Formula	Space group	Case	Theory	Result	experiment
FeMnKF6	C2/c	-	PBE+U	largest spin moment on one atom 4.660 μB	-
CrCeAsS	P4/nmm	-	PBEsol	largest spin moment on one atom 2.699 μB	-
Sc2Ni2Sn	P4/mbm	-	PBE	largest spin moment on one atom 0.000 μB	-
CoNiO2	R-3m	in the PdCoO2 lattice	PBE	largest spin moment on one atom 0.699 μB	-
Mn2LiNaF7	Imm2	-	PBE+U	largest spin moment on one atom 4.560 μB	-
MnO	I-4m2	-	HSEsol	largest spin moment on one atom 3.785 μB	MnO (Fm-3m): ordered moment = 4.79 μB (for Mn)
Co8EuP5	Pmmn	-	PBE+U	largest spin moment on one atom 6.680 μB	-
Sn6Ni3Gd	Pmmn	-	PBE+U	largest spin moment on one atom 6.970 μB	-
Sr2MnFeO6	P4/mmm	+1.5% biaxial strain in the (001) plane, other dimensions held	PBE	largest spin moment on one atom 3.474 μB	-
VMo3Te8	P-6m2	(0001) in-plane biaxial strain of -3%	LDA	largest spin moment on one atom 0.768 μB	-
alpha-HFeO2	-	AFM, alternating (010) planes	PBE	largest spin moment on one atom 3.665 μB; energy relative to the ferromagnetic start -430.8 meV per Fe atom	HFeO2 (Pnma): ordered moment = 4.45 μB (powder, for Fe, neutron diffraction)
Pb3MnLa5	P63/mcm	-	PBE	largest spin moment on one atom 3.420 μB	-
AgVOSe	Pmm2	-	HSEsol	largest spin moment on one atom 1.890 μB	-
Mn4ZnNi3O12	R-3	-	PBE+U	largest spin moment on one atom 3.180 μB	-
CoFeCrScO6	R3	under +2.25% shear between [1-100] and [0001]	PBEsol	largest spin moment on one atom 3.631 μB; energy relative to the unstrained cell 1.565 meV/atom; shear stress 2.298 GPa	-
Sr3CdIrO6	R-3c	-	PBE	largest spin moment on one atom 0.536 μB	-